Simulation summary

PBEsol gives BiCuOTe (P4/nmm) (compare: mixture) a volume in PBEsol of 19.01 Å³ per atom and a formation energy in PBEsol of -0.580 eV per atom. r2SCAN predicts that LiIn2AlF6 (Fm-3m) has a formation energy of -2.85 eV per atom. r2SCAN+U+rVV10 gives Rb2CuCoCl6 (P4/mmm) a volume of 23.0 Å³ per atom. PBEsol+U+V predicts that La2NiO4 (Cmce) (element: Ni) has a mean U by linear response of 8.11 eV, a mean V to the ligands by linear response of 0.76 eV and a d share of the valence-band top by PBEsol+U+V of 16 %. r2SCAN gives tetragonal PdNi (I4_1/amd) a theoretical band gap of 0.00 eV. r2SCAN predicts that Yb3Mg3GaAl2 (P-62m) has a bulk modulus of 46 GPa. r2SCAN+U gives tetragonal BeMoO4 (beryllium molybdate) (I-4) a formation energy of -2.27 eV per atom. r2SCAN gives trigonal Ti3Li2Br8 (P3m1) a density of 4.24 g/cm³, an energy above competing phases of 60 meV/atom and a cohesive energy of 3.57 eV/atom. PBE gives hexagonal Co3TmB2 (P6/mmm) a volume of 10.7 Å³ per atom. When it is measured, the volume is 10.85 Å³/atom (diffraction). r2SCAN+rVV10 predicts that cubic Ni3Th3Sb4 (I-43d) has a net magnetic moment of 0.00 μB per atom. r2SCAN gives monoclinic RuTlLi4O6 (C2) a largest atomic moment of 1.59 μB, a magnetisation of 0.00 T and a lead of parallel spins over the best other order of -42.5 meV per magnetic atom. r2SCAN+U gives orthorhombic TiK2F5 (Pmmm) a formation energy of -3.38 eV per atom. PBE gives hexagonal InRhGd (P-62m) a net magnetic moment of 0.00 μB per atom. r2SCAN+U gives tetragonal WCrO4 (I4_1md) a volume of 10.7 Å³ per atom. r2SCAN+rVV10 predicts that triclinic VNb4Rb5O15 (P1) has a formation energy of -2.69 eV per atom. r2SCAN gives LaAuSn (P63/mmc) a formation energy of -0.94 eV per atom. r2SCAN predicts that rhombohedral CsSbCl6 (cesium hexachloroantimonate) (R-3m) has a formation energy of -1.29 eV per atom. r2SCAN predicts that hexagonal ordered MnAs0.5P0.5 (P-6m2) has a net magnetic moment of 0.00 μB per atom. r2SCAN+U gives V2O3F4 (P1) a density of 2.77 g/cm³ and an energy above competing phases of 42 meV/atom. r2SCAN predicts that rhombohedral TiAlO3 (R32) (remark: the magnetic order is undecided) has a largest atomic moment of 0.64 μB and a magnetisation of 0.00 T. r2SCAN+U+V (U and V by linear response) predicts that monoclinic TiAgF6 (P2_1/c) (element: Ag) has a band gap by r2SCAN+U+V of 2.20 eV. HSE06 predicts that monoclinic TiCs2Cl4F2 (C2/m) has a theoretical least direct gap of 3.57 eV. HSEsol gives rhombohedral Ag2KI3 (R3m) a net magnetic moment of 0.00 μB per atom. r2SCAN+rVV10 predicts that RbBe2CN3 (Cmcm) has a bulk modulus of 78 GPa. HSE06 gives trigonal K2HfF6 (potassium hexafluorohafnate) (P-3m1) a theoretical least direct gap of 9.33 eV and a density of 4.14 g/cm³. As measured, K2HfF6 (C2/c) has a density of 4.76 g/cm³. PBE predicts that hexagonal AlCo3U2 (P6_3/mmc) has a volume of 14.6 Å³ per atom. r2SCAN predicts that orthorhombic MnLi2OSe (Imma) has a largest atomic moment of 3.78 μB, a magnetisation of 0.00 T and a lead of parallel spins over the best other order of -216 meV per magnetic atom. r2SCAN predicts that tetragonal RhNb4P (P4/mcc) has a net magnetic moment of 0.00 μB per atom. r2SCAN+U predicts that Sr4MnO5 (R-3m) has a largest atomic moment of 4.37 μB, a magnetisation of 0.00 T and a lead of parallel spins over the best other order of -41 meV per magnetic atom. r2SCAN+U+rVV10 predicts that monoclinic LiNiO2 (lithium nickel oxide) (C2/m) has a net magnetic moment of 0.25 μB per atom. r2SCAN gives monoclinic TiPN3 (C2/c) a theoretical band gap of 0.87 eV. HSE06 gives cubic AgTl2SbSe3 (P2_13) a theoretical band gap of 1.48 eV.